Calculated properties

DD-RSH-CAM+SOC gives RbScTe2 [R-3m] (uniaxially strained by +1% along [1-100], zero transverse strain) a calculated band gap of 1.71 eV.

r²SCAN predicts that RbCl2 [I4/mmm] (remark: without LO-TO splitting) has a top zone-centre optical mode of 356 1/cm.

PBEsol predicts that AlGa2BSb3As [Pm] has a polycrystalline longitudinal sound velocity of 4.612 km s⁻¹, a polycrystalline transverse sound velocity of 2.648 km s⁻¹ and a θD from the mean sound velocity of 302.8 K.

PBEsol+DMFT predicts that Nb2FePtSn2 [I-42d] has a largest local d moment surviving at long times in the paramagnet of 0.066 μ_B and a maximum equal-time d-shell moment of 1.736 μ_B.

r²SCAN predicts that SnGeTiO6 [P312] (remark: without LO-TO splitting) has a top zone-centre optical mode of 739 1/cm.

N12-SX gives open-framework Si (Si24) a calculated band gap of 1.12 eV. Experimentally, it has a band gap of 1.29 eV (powder, optical absorption edge).

SevenNet-0 (machine-learned potential) predicts that AgCuF6 [R-3] has an elastic tensor component C44 of 22.61 GPa, a Poisson's ratio (Hill) of 0.228, a polycrystalline longitudinal sound velocity of 3.067 km s⁻¹, a polycrystalline transverse sound velocity of 1.821 km s⁻¹ and a θD from the mean sound velocity of 244.7 K.

BLYP gives ScInN2 [Pmmn] a hole eff. mass (directional harmonic avg.) of 0.599 m₀.

r²SCAN gives SiTeS [I2_12_12_1] a formation energy from the elements of -0.39 eV/atom.

PBEsol gives Ba2AuAs [R3m] a lowest optical-branch frequency at the BZ center (negative for an imaginary mode) of 51.84 1/cm.

LDA gives KAlS2 [I-42d] a volume of 23.3 Å3/atom.

r2SCAN+SOC predicts that L12 FePd3 (at 7.5 gigapascals) has a net magnetization of 1.10 Bohr magnetons per atom. Experimentally, FePd3 (Cu3Au type, Pm-3m) at ambient pressure has a saturation moment per atom of 1.09 μB (0 K, ordered state).

LDA predicts that Li2LaAlO4 [I-42m] has an elastic tensor component C33 of 168.6 GPa, an elastic tensor component C44 of 53.00 GPa, a Poisson's ratio (Hill) of 0.309, a polycrystalline longitudinal sound velocity of 6.747 km s⁻¹, a polycrystalline transverse sound velocity of 3.549 km s⁻¹ and a θD from the mean sound velocity of 534.9 K.

WC predicts that KYS2 [R-3m] ((11-20) plane strained biaxially by +2%, remaining dimensions unchanged) has a lowest optical-branch frequency at the BZ center (negative for an imaginary mode) of 94.16 1/cm.

PBEsol predicts that Ba3SnO [Imma] has a volume of 31.3 Å3/atom. Measurements on Ba3SnO (Pm-3m) find a volume of 32.34 Å³/atom (diffraction).

GAM gives YPd4Ag [F-43m] an electronic density of states near the Fermi level (within about 0.2 eV) of 0.838 states/eV per atom.